First-principles data

When MgBiVO5 (P21/c) is calculated with PBEsol (remark: doubtful), the directional harmonic mean hole mass ⟨1/mh*⟩⁻¹ is 3.636 m_0.
We ran GW (G₀W₀@PBE) on beta-copper(I) iodide (P-3m1) and found that its calculated electronic band gap is 2.63 eV. Measurements on CuI (γ, F-43m) find a band gap of 3.1 eV (direct).
We ran PBE on a 2D sheet of niobium disulfide (on the lattice of NbSe2) and found that its work function is 6.16 eV.
When potassium chloride is calculated with PBE+D3(BJ), the V/N is 31.0 Å³/atom. In experiments on it, the volume is 31.15 Å³/atom (diffraction).
We ran MACE-MPA-0 (machine-learned potential) on CuPt-ordered Ga2PAs (R3m) and found that its lowest optical phonon frequency at Γ (imaginary shown as negative) is 74.95 cm⁻¹.
When LiFeS2 (P-3m1) is calculated with PBE, the net magnetic moment μ is 0.25 Bohr magnetons per atom.
We ran PBE+D3(BJ) on GaB3N2As2 (Imm2) and found that its E_form is 0.20 eV atom⁻¹.
When ordered Sr0.5Ca0.5O (R-3m) (at 2 GPa) is calculated with rigid-ion Morse (force field), the lowest optical phonon frequency at Γ (imaginary shown as negative) is 169.7 cm⁻¹.
We ran PBE+D3(BJ) on AlGa5N6 (P-6m2) (remark: doubtful) and found that its directional harmonic mean hole mass ⟨1/mh*⟩⁻¹ is 1.787 m_0.
We ran PET-OMat-S (machine-learned potential) on HgSiNP (P3m1) (-1.5% uniaxial strain along [11-20]) and found that its lowest optical phonon frequency at Γ (imaginary shown as negative) is 66.48 cm⁻¹.
We ran LDA on Si2CGe (P3m1) and found that its density of states within about 0.4 eV of the Fermi energy is 0.187 states/eV per atom.
When MgInAlO4 (Imma) is calculated with PBEsol, the length of lattice vector a is 5.926 Å, the cell length b is 6.129 Å, the c-axis lattice parameter is 8.615 Å, the mass per unit volume is 4.885 g/cm³, the ⟨dNN⟩ is 1.977 Å and the distance from aluminum to the closest atom in its first coordination shell is 1.918 Å.
When As3Sb (Pm) (at 2 GPa) is calculated with r2SCAN, the V/N is 23.7 Å³/atom.
We ran SevenNet-l3i5 (machine-learned potential) on RhCo (P3m1) and found that its V/N is 12.6 Å³/atom.
We ran PBE0@PBE on a 2D sheet of BiSbSe3 (+1.5% biaxial strain in its plane) (remark: doubtful) and found that its IP is 6.39 eV.
We ran PET-OMat-S (machine-learned potential) on AuCu3-type lanthanum tristannide and found that its Voigt–Reuss–Hill shear modulus is 30.39 GPa, its isotropic Young's modulus in the Voigt–Reuss–Hill (VRH) scheme is 76.54 GPa, its C11 is 87.62 GPa, its C12 is 35.75 GPa, its C44 is 33.77 GPa and its Poisson's ratio from the Hill-averaged bulk and shear moduli is 0.260. In experiments on it, the Young's modulus is 64 GPa (nanoindentation), the C11 is 70.5 GPa (295 K, inelastic neutron scattering), the C12 is 42 GPa (295 K, inelastic neutron scattering) and the C44 is 33.5 GPa (295 K, inelastic neutron scattering).
When ordered In0.5Ga0.5S (R3m) (on the lattice of InGaSe2) is calculated with PBE+D3(BJ) (remark: without LO-TO splitting), the top zone-centre optical mode is 289 cm⁻¹.
We ran MACE-MPA-0 (machine-learned potential) on Cu2AsCl (P3m1) (+2% biaxial strain in the (0001) plane) and found that its V/N is 18.1 Å³/atom.
We ran PBE on K4ZnAsP (R3m) (+3% uniaxial strain along [11-20], other dimensions held) and found that its electron band mass is 0.26 m_0.
When Ti2CdSi (P4/mmm) is calculated with PBE+rVV10L (remark: doubtful: it includes the strain energy of another functional's geometry), the ΔE vs. Pmmm order is 29.44 meV per atom.
We ran HSE06@PBE on cubic barium zirconate (Pm-3m) (on the lattice of SrZrO3) and found that its calculated Eg^dir is 5.341 eV. Measurements on unstrained BaZrO3 (cubic perovskite, Pm-3m) find a smallest direct gap of 4.86 eV (UV-visible transmittance).
We ran PET-MAD-S 1.6 (machine-learned potential) on ordered ScAl0.5Ga0.5P2 (P4/mmm) (remark: without LO-TO splitting) and found that its top zone-centre optical mode is 340 cm⁻¹.
When Ag2CoCrO4 (C2/m) is calculated with PBE+U, the E_form is -1.22 eV atom⁻¹.
We ran PBEsol on Ba2CuH6 (Cmce) and found that its density of states within about 0.4 eV of the Fermi energy is 0.172 states/eV per atom.
When Na2HCl (R-3m) (-1% biaxial strain in the (10-10) plane) is calculated with PET-OMat-S+D3(BJ) (machine-learned potential), the strain-induced change in total energy is 0.569 meV per atom and the mean in-plane stress (negative in compression) is -0.515 GPa.
When MoSSe (P-3m1) is calculated with PBE+D3(BJ), the bulk elastic modulus is 59 GPa.
We ran rev-vdW-DF2 on ordered WSnSe1.5Te2.5 (P3m1) and found that its V/N is 26.5 Å³/atom.
We ran PBE on WCrB8 (C2/m) (-4.5% biaxial strain in the (100) plane, other dimensions held) and found that its density of states within about 0.2 eV of the Fermi energy is 0.096 states/eV per atom, its strain-induced change in total energy is 79.74 meV per atom and its mean in-plane stress (negative in compression) is -38.40 GPa.
When Sr2RuNbO6 (I4/m) is calculated with HSE06, the maximum local spin moment is 0.839 μB.
When ordered PbS0.5Se0.5 (Amm2) is calculated with rev-vdW-DF2, the directional harmonic mean hole mass ⟨1/mh*⟩⁻¹ is 0.215 m_0.
We ran CHGNet 0.3.0 (machine-learned potential) on ordered Si1.5Ge0.5C (Cc) and found that its V/N is 13.2 Å³/atom.
When InGaO3 (P63/mmc) is calculated with PBEsol, the Voigt–Reuss–Hill shear modulus is 76.39 GPa, the isotropic Young's modulus in the Voigt–Reuss–Hill (VRH) scheme is 201.6 GPa, the C11 is 279.4 GPa, the C12 is 153.3 GPa and the C13 is 133.4 GPa.